Calculated properties

When the (001) surface of rock-salt YSb (Fm-3m) (9.3 Å film) is calculated with PBE, the workfunction is 3.85 eV.
We ran HSE06@PBE on an ultrathin sheet of ordered As2S1.5Se1.5 (Cm) (2L) and found that its computed minimum direct band gap is 1.399 eV.
When ordered HfS0.5SeTe0.5 (P3m1) (ε_biaxial = +1.2%, strain plane (0001) in the ordered-cell basis) is calculated with PBE, the mean density of states in a window of roughly ±0.4 eV centred on EF is 0.159 states/eV per atom.
We ran HSE06@PBE on the (100) surface of Pb2SSe (P4/nmm) (6.4 Å film) and found that its CBM depth below vacuum is 3.83 eV.
We ran LDA on a (100) slab of Ag2PdSn (Pmmn) (t_film = 9.3 Å) and found that its surface energy γ is 1.06 J m-2.
We ran PBE on an ultrathin sheet of sodium hexachloroniobate (P2_1/c) (2L) and found that its CBM depth below vacuum is 5.40 eV.
When wolframite InTaO4 (P2/c) is calculated with r²SCAN, the computed width of the largest electronic gap close to EF is 4.273 eV and the computed gap between the highest occupied and lowest unoccupied levels is 4.273 eV.
We ran PBEsol on CHf6N5 (C2/m) and found that its mean density of states in a window of roughly ±0.4 eV centred on EF is 0.264 states/eV per atom.
We ran vdW-DF-C09 on a (0001) slab of Mn3Sn (P6_3/mmc) (t_film = 8.5 Å) and found that its mean density of states in a window of roughly ±0.2 eV centred on EF is 1.211 states/eV per atom, its spin polarisation of the electronic states near the Fermi level is -0.06 % and its max. atomic spin moment ms is 2.795 μ_B.
We ran PBE on the (001) surface of Pt (Fm-3m) (21.8 Å film) and found that its mean density of states in a window of roughly ±0.2 eV centred on EF is 1.932 states/eV per atom.
When Al6Cu2Ru (P-3m1) is calculated with PBE, the mean density of states in a window of roughly ±0.2 eV centred on EF is 0.392 states/eV per atom.
When γ-CuTi (P4/nmm) is calculated with LDA, the mean density of states in a window of roughly ±0.2 eV centred on EF is 0.618 states/eV per atom and the Fermi velocity averaged over the Fermi surface is 3.680 10⁵ m/s.
We ran PBE+D3(BJ) on an ultrathin sheet of H2O6P2Zr (P-3m1) (1 monolayer) and found that its energy of cleavage is 0.28 J m-2.
We ran SevenNet-l3i5 (machine-learned potential) on a neutral H_i center in ordered Ge0.875Si0.125 (Amm2) (germanium-rich, 32 atoms/cell) and found that its energy of formation is 0.85 eV.
When the (100) surface of HInO2 (Pmn21) (13.3 Å film) is calculated with PBE+D4, the ionisation energy is 6.43 eV.
When germania (Cmmm) (+0.75% biaxial strain in the (110) plane) is calculated with PBE, the unit-cell parameter a is 6.332 Å, the lattice constant b is 6.396 Å and the c-axis length is 2.928 Å.
We ran PBEsol on a (11-20) slab of δ′-niobium mononitride (P6_3/mmc) (t_film = 4.4 Å) and found that its surface energy γ is 2.86 J m-2.
When a (11-20) slab of ordered Ga0.5Al0.5As0.5Sb0.5 (P3m1) (t_film = 6.3 Å) is calculated with HSEsol, the CBM depth below vacuum is 4.53 eV.
In the lab, In (I4/mmm) shows a mean surface energy of 0.6 J/m². When a (001) slab of indium (I4/mmm) (t_film = 4.6 Å) is calculated with PBEsol (remark: doubtful: it includes the strain energy of another functional's geometry), the surface energy γ is 0.59 J m-2.
Experimentally, bulk SnO2 (rutile, P42/mnm) has a band gap of 3.8 eV (powder, UV-vis-NIR diffuse reflectance). We ran HSE06@PBE on the (110) surface of anatase-type SnO2 (I41/amd) (5.7 Å film) and found that its computed energy gap is 3.60 eV.
When IrRu5 (R32) is calculated with LAK, the mean density of states in a window of roughly ±0.4 eV centred on EF is 0.803 states/eV per atom.
When the (010) surface of Cd2HgSTe2 (Imm2) (8.9 Å film) is calculated with PBEsol, the surface energy γ is 0.25 J m-2.
We ran PBEsol on Ti substituting for Ta in TaMoCo6 (P4/mmm) (1 in 4) and found that its unit-cell parameter a is 5.029 Å, its c-axis length is 3.552 Å, its mean distance between the dopant and its 12 nearest neighbours is 2.514 Å and its relative change in volume per atom is -0.688 %.
When a neutral P_i center in ordered AlP0.25As0.75 (Amm2) (supercell of 64 atoms) is calculated with r²SCAN, the largest host-atom relaxation distance is 1.085 Å.
When SnGe (P63mc) is calculated with PET-MAD-S 1.6 (machine-learned potential), the elastic modulus C44 is 23.17 GPa, the isotropic Poisson ratio (VRH) is 0.272, the isotropic aggregate VP is 3.996 km s⁻¹, the polycrystalline transverse sound velocity is 2.236 km s⁻¹ and the Debye temperature from elastic wave velocities is 241.0 K.
When AgAl2CuSe4 (I-4) is calculated with PBEsol, the electron effective mass m* is 0.11 m_e.
When IrNi2PtSi4 (Pm) is calculated with PBEsol, the formation enthalpy is -0.68 eV per atom.
When a neutral V_Mo center in ordered W0.5Mo0.5C (Pmm2) (supercell of 32 atoms) is calculated with PBEsol, the mean density of states in a window of roughly ±0.4 eV centred on EF is 0.299 states/eV per atom.
Experiment gives undoped Si3N4 (P31c) an optical gap of 5.6 eV (powder, diffuse reflectance edge). We ran PBE0@PBE on a C_N center (site 1 of 4) in alpha-silicon nitride (P31c) (1 out of 16) and found that its computed width of the largest electronic gap close to EF is 3.445 eV, its computed gap between the highest occupied and lowest unoccupied levels is 3.064 eV, its net spin magnetic moment per cell is 1 μ_B and its max. atomic spin moment ms is 0.229 μ_B.
When a (110) slab of chalcopyrite GaP0.5As0.5 (t_film = 13.7 Å) is calculated with PBEsol, the ionisation energy is 5.09 eV.
We ran PBE on a (100) slab of FeNi (C2/m) (t_film = 8.2 Å) and found that its average nearest-neighbor distance is 2.454 Å, its distance between the top and bottom atomic planes of the slab is 6.092 Å and its minimum interatomic distance is 2.451 Å.
When a sheet of BiSbSTe2 (R3m) (3 layers) is calculated with r2SCAN+D4 (remark: doubtful), the CBM depth below vacuum is 3.97 eV.